Within DFT (PBEsol), GaAlN2 [R3m, rhombohedral] ((10-10) in-plane biaxial strain of +2%, no out-of-plane cell relaxation) is found to have a lowest optical phonon at the zone centre (negative if imaginary) of 113.2 cm⁻¹, a mean electronic relative permittivity of 5.380 and a long-wavelength refractive index (mean over directions) of 2.320. In the lab, Al0.5Ga0.5N (alloy, P63mc) shows an electronic permittivity of 4.4 (film, in the basal plane, infrared ellipsometry).
Within DFT (PBEsol), Cd2HgZnS4 [R3m, rhombohedral] (+2% uniaxial deformation along [1-100]) (remark: without LO-TO splitting) is found to have a top optical phonon of 319 cm⁻¹.